Calculated properties

formula	symmetry	case	method	remark	result	experimental value
FeCoNi2B4	Pmm2	1 + 1 superlattice	SevenNet-l3i5 (machine-learned potential)	-	Voigt–Reuss–Hill shear modulus 84.25 GPa; aggregate Young's modulus Y (VRH) 228.6 GPa	-
orthorhombic Na<sub>2</sub>SiO<sub>3</sub>	Cmc2<sub>1</sub>	-	LDA	-	a-axis lattice constant 10.40 Å; unit-cell parameter b 5.998 Å; cell parameter along the c axis 4.733 Å; ρ 2.745 g/cm^3; mean NN distance 1.829 Å; average distance from Si to its 4 nearest neighbors 1.640 Å	a = 10.43, b = 6.02, c = 4.81 Å (diffraction, on the paper's own axes), density 2.614 g/cm³
AgInS2	P-4m2	-	LDA	-	cell volume per atom 23.3 Å^3/atom	AgInS2 (R-3m): volume 19.76 Å³/atom (diffraction)
PtAu	P4/mmm	1 + 1 superlattice	PBE	-	cell volume per atom 16.7 Å^3/atom	-
Bi<sub>2</sub>SeTe<sub>2</sub>	-	sheet, parallel bilayer, Te-on-Te stacking	HSEsol	doubtful	E<sub>vac</sub> − E<sub>CBM</sub> 5.26 eV	-
orthorhombic Na<sub>2</sub>TaNbO<sub>6</sub>	Pmm2	superlattice period 1 + 1	PBEsol	doubtful	orientationally averaged effective hole mass (harmonic average) 1.605 m_0	-
rhombohedral Cs<sub>2</sub>CdPbBr<sub>3</sub>Cl<sub>3</sub>	R-3m	superlattice period 2 + 2	PBEsol	doubtful	effective mass of electrons 0.30 m_0	-
Ga4N2AsP	P21	2 + 2 superlattice	PBEsol	-	ρ 5.441 g/cm^3; mean NN distance 2.068 Å; a-axis lattice constant 6.247 Å; unit-cell parameter b 5.747 Å; cell parameter along the c axis 7.018 Å; β (conventional cell) 90.03 degrees	-
monoclinic Si<sub>4</sub>C<sub>2</sub>SnGe	Pm	superlattice period 3 + 3	PBE	-	cell volume per atom 17.0 Å^3/atom	-
cubic AgTaO<sub>3</sub>	Pm-3m	-	PBE	-	E<sub>form</sub> -1.96 eV per atom	-
Al2SeS	-	sheet	r2SCAN+D4	doubtful: it includes the strain energy of another functional's geometry	E<sub>form</sub> -0.89 eV per atom	-
CuPt-ordered In<sub>0.5</sub>Al<sub>0.5</sub>P	R3m	-	PBE	-	cell volume per atom 23.5 Å^3/atom	-
tetragonal ordered AlSb<sub>0.5</sub>As<sub>0.5</sub>	P-4m2	superlattice period 1 + 1	PBE+D3(BJ)	-	orientationally averaged effective hole mass (harmonic average) 0.193 m_0	-
WTe<sub>2</sub>	-	sheet, two monolayers stacked with a 180° twist, tellurium over hollow sites	r2SCAN+rVV10	-	interlayer binding energy E<sub>b</sub> of the two sheets 0.290 J/m²	-
ferroelectric LiNbO<sub>3</sub>	-	-	PBE	-	cell volume per atom 10.9 Å^3/atom	volume 10.55 Å³/atom (diffraction)
rhombohedral SnPbZrRuO<sub>6</sub>	R3m	superlattice period 2 + 2	PBE	-	E<sub>form</sub> -1.71 eV per atom	-
MoTe<sub>2</sub>	-	sheet, parallel bilayer, Te-on-Te stacking	PBE+D3(BJ)	-	E<sub>vac</sub> − E<sub>CBM</sub> 3.78 eV	-
TiS<sub>2</sub>	-	sheet	PBE+D3(BJ)	-	a-axis lattice constant 3.369 Å; mean NN distance 2.417 Å; height difference Δz between the highest and lowest atoms 2.869 Å	-
Nb2TiMoN4	P-3m1	1 + 1 superlattice	PW91	-	E<sub>form</sub> -1.01 eV per atom	-
rhombohedral As<sub>2</sub>FeGaO<sub>6</sub>	R3m	-	LDA	not the ground state; doubtful	orientationally averaged effective hole mass (harmonic average) 2.180 m_0	-
trigonal TaNbCN	P3m1	superlattice period 4 + 4	r²SCAN	-	DOS near E<sub>F</sub> (about ±0.4 eV) 0.327 states/eV per atom	-
Sc2ZrAs2SeS	Pmm2	2 + 2 superlattice	r²SCAN	-	DOS near E<sub>F</sub> (about ±0.4 eV) 0.328 states/eV per atom	-
Hf2SiGeO8	Cmmm	2 + 2 superlattice	SevenNet-l3i5 (machine-learned potential)	-	E<sub>form</sub> -2.72 eV per atom	-
SnS2	-	sheet, two layers, turned 180°, S over S	LDA	-	interlayer binding energy E<sub>b</sub> of the two sheets 0.062 J/m²	-